Computed values

[PET-MAD-S 1.6 (machine-learned potential)] Ca2SrF6 [I4/mmm, #139], -1% (001) biaxial strain: energy relative to the unstrained cell = 1.472 meV/atom, mean in-plane stress, positive in tension = -1.635 GPa
[optB88-vdW] Al4NPSb2 [R3m, #160]: volume = 22.5 Å³ per atom
[RPBE+D3] ZnMgSe2 [P3m1, #156], uniaxially strained by +1.5% along [11-20]: hole mass (harmonic mean over directions) = 0.377 m_e
[GW (G₀W₀@PBEsol)] Li2Cs2TeSe3 [P3m1, #156], P = 0.5 GPa: calculated band gap = 2.05 eV
[DFT-PBEsol] Mg2SSe [R-3m, #166]: lattice constant a = 3.757 Å, lattice constant c = 36.82 Å, density = 3.533 g/cm³, mean distance to the nearest neighbour = 2.648 Å
[HSE06@PBE] wurtzite AlAs [P63mc, #186]: calculated smallest direct gap = 2.385 eV [observed: AlAs (F-43m): smallest direct gap = 3.02 eV]
[DFT-PBEsol] Pt2Ti2GeSi [Pmn21, #31], uniaxially strained by +1% along [010] (remark: doubtful: the average over energy may be far from the value at the Fermi level itself, and can even change the other way): density of states within about 0.4 eV of the Fermi level = 0.439 states/eV per atom
[DFT-PBEsol] AlRe2B2 [Cmmm, #65]: lowest optical phonon at the zone centre (negative if imaginary) = 90.94 cm⁻¹
[DFT-PBEsol] SnZrSr2O6 [I4/m, #87] (remark: doubtful): hole mass (harmonic mean over directions) = 2.362 m_e
[DFT (r2SCAN)] ZrNbN2 [P4/mmm]: volume = 11.4 Å³ per atom
[DFT-PBE] Pd4Ba2PAs3 [P4mm, #99]: formation energy = -0.76 eV per atom
[PET-OMat-S (machine-learned potential)] V4Hf2C5 [R-3m]: elastic constant C44 = 121.6 GPa
[PET-MAD-S 1.6 (machine-learned potential)] B1 CsF, +4.5% (001) biaxial strain: volume = 29.2 Å³ per atom [observed: unstrained CsF (Fm-3m): volume = 27.11 Å³/atom (diffraction)]
[rev-vdW-DF2] Ga2NCl [P-6m2], at 4 GPa: lattice constant a = 3.212 Å, lattice constant c = 16.06 Å, density = 4.372 g/cm³, mean distance to the nearest neighbour = 2.203 Å, shortest distance from Cl to its first shell of neighbours = 2.551 Å, longest distance from Cl to its first shell of neighbours = 2.551 Å
[DFT (r2SCAN)] trigonal Bi2Mg3: formation energy = -0.31 eV per atom [observed: formation enthalpy = -36.5 kcal/mol]
[MACE-MPA-0 (machine-learned potential)] LaSO [Cmce, #64], uniaxially strained by -1.5% along [100]: energy relative to the unstrained cell = 1.182 meV/atom, uniaxial stress, positive in tension = -1.269 GPa